DFT results

Compound & Space group & System & Method & Remark & Result & experiment \\
\hline
tetragonal ordered Ta0.5Nb0.5C & P4/mmm, #123 & 10 GPa & DFT (r2SCAN) & - & change in volume -2.857 % & - \\
monoclinic HfSnTe4 & P2/m, #10 & - & rev-vdW-DF2 & - & density 7.039 g/cm³; mean distance to the nearest neighbour 2.901 Å; lattice constant a 6.537 Å; lattice constant b 3.950 Å; lattice constant c 7.380 Å; β of the conventional cell 91.29 ° & - \\
orthorhombic ordered PdGe0.5Si0.5 & Pmc2_1, #26 & [001]–[010] shear strain: +0.75% & DFT (PBE) & - & mean distance to the nearest neighbour 2.482 Å; shortest distance from Ge to its first shell of neighbours 2.514 Å; longest distance from Ge to its first shell of neighbours 2.897 Å & - \\
tetragonal InNaSe & P4/mmm, #123 & - & DFT-LDA & - & volume 29 Å³ per atom & - \\
hexagonal ordered W0.5Mo0.5Co3 & P-6m2, #187 & - & DFT (PBEsol) & - & volume 11 Å³ per atom & - \\
monoclinic Pb6S3SeTe2 & P2/m, #10 & (001) biaxial strain, ε = +3% & DFT (PBEsol) & doubtful: the gap is so narrow that the bands may be crossed or inverted & calculated smallest direct gap 0.188 eV & - \\
tetragonal PbPt5Sb & P4/mmm, #123 & - & PET-MAD-S 1.6 (machine-learned potential) & - & elastic constant C44 21.90 GPa; Poisson's ratio (Hill average) 0.401; longitudinal speed of sound in a polycrystal 3.387 km/s; transverse speed of sound in a polycrystal 1.376 km/s; elastic Debye temperature 175.8 K & - \\
hexagonal Al6CuIr & P-6m2, #187 & 5 GPa & DFT (PBEsol) & - & density of states within about 0.2 eV of the Fermi level 0.321 states/eV per atom & - \\
Sr4As2O & I4/mmm & - & SevenNet-l3i5+D3(BJ) (machine-learned potential) & - & volume 27 Å³ per atom & - \\
C54 Si2Ti & Fddd, #70 & 3 GPa & DFT (r2SCAN) & - & density of states within about 0.2 eV of the Fermi level 0.336 states/eV per atom; melting point 1886 K & Si2Ti (Fddd) at ambient pressure: melting point 1540 °C (approximate) \\
monoclinic NiPtSi2 & Pm, #6 & [100]–[010] shear strain: +1.5% & PET-OMat-S (machine-learned potential) & - & energy relative to the unstrained cell 0.644 meV/atom; shear stress 1.158 GPa & - \\
orthorhombic AlAs2CaNa & Pmmm, #47 & - & PBE+D4 & doubtful: the k-mesh, or the interpolation on it, may be too coarse & density of states within about 0.2 eV of the Fermi level 0.482 states/eV per atom & - \\
rhombohedral ordered GaP0.6As0.4 & R3m, #160 & ε_[0001] = -1%, uniaxial & PBE+D3(BJ) & - & calculated band gap 1.1 eV & unstrained GaP0.6As0.4 (alloy, F-43m): band gap 2.1 eV (300 K) \\
monoclinic AsGaSe2Te & Cm, #8 & - & optB88-vdW & - & volume 26 Å³ per atom & - \\
hexagonal P2S3Ti3 & P-62m, #189 & -1.5% (0001) biaxial strain, out-of-plane dimension fixed & DFT (r2SCAN) & - & density of states within about 0.2 eV of the Fermi level 0.213 states/eV per atom & - \\
cubic GaNi2Ru & Fm-3m, #225 & 4 GPa & DFT (PBEsol) & - & net magnetic moment 0.3 μB per atom & - \\
trigonal ordered Hf1.5Zr1.5Al3C5 & P3m1, #156 & 2.5 GPa & DFT (PBEsol) & - & calculated band gap 0.0 eV & - \\
cubic BiI6InK2 & Fm-3m, #225 & - & revPBE & doubtful: it includes the strain energy of another functional's geometry & formation energy -1.0 eV per atom & - \\
Hf2Sn2S7Se & Cm & +3% uniaxial strain along [001] & DFT (r2SCAN) & - & lattice constant a 12.82 Å; lattice constant b 7.362 Å; lattice constant c 7.580 Å; density 5.132 g/cm³; mean distance to the nearest neighbour 2.566 Å; shortest distance from S to its first shell of neighbours 2.521 Å & - \\
Co7Si4 & P-6m2 & spins ferromagnetic & DFT (PBE) & doubtful: the average over energy may be far from the value at the Fermi level itself, and can even change the other way & density of states within about 0.4 eV of the Fermi level 1.026 states/eV per atom & - \\
hexagonal ordered GaSe0.5S0.5 & P-6m2, #187 & - & HSE06@PBE & - & calculated smallest direct gap 1.766 eV & - \\
orthorhombic AlCuF4 & Cmmm, #65 & - & hybrid DFT (HSE06) & - & calculated smallest direct gap 2.959 eV & - \\
orthorhombic HfNb3O8 & Cmmm, #65 & ε_[100] = +0.8%, uniaxial & MACE-MPA-0 (machine-learned potential) & - & volume 12 Å³ per atom & - \\
hexagonal ordered In0.5Ga0.5Te & P-6m2, #187 & - & PBE+D3(BJ) & - & volume 32 Å³ per atom & - \\
monoclinic B2CoMn & P2_1/m, #11 & - & DFT (PBEsol) & - & mean distance from the Mn site to its 7 nearest neighbours 2.131 Å & - \\
monoclinic ordered Hf0.8Zr0.2O2 & C2/m, #12 & 10 GPa & DFT (PBEsol) & - & longest distance from Hf to its first shell of neighbours 2.155 Å; change in volume -3.401 % & - \\
white tin (Sn) & - & - & DFT (r2SCAN) & - & density of states within about 0.2 eV of the Fermi level 0.448 states/eV per atom; mean Fermi velocity 13.26 10⁵ m/s; energy relative to the P63/mmc structure 107.9 meV/atom & - \\
rhombohedral O6Sc2SnSr & R32, #155 & - & MACE-MPA-0 (machine-learned potential) & - & volume 13 Å³ per atom & - \\
orthorhombic AlBN2 & Amm2, #38 & 1.5 GPa & DFT-LDA & - & mean electron effective mass 0.46 electron masses & - \\
orthorhombic Hf3Zn & Pmm2, #25 & - & vdW-DF-cx & - & density of states within about 0.2 eV of the Fermi level 0.895 states/eV per atom; mean Fermi velocity 2.175 10⁵ m/s & - \\
tetragonal K2NiO2 & I4/mmm, #139 & - & HSE03 & - & largest spin moment on one atom 1.404 μB & - \\
rhombohedral ordered AlSe0.5S0.5 & R3m, #160 & 1.5 GPa & PBE+D3(BJ) & - & change in volume -4.195 % & - \\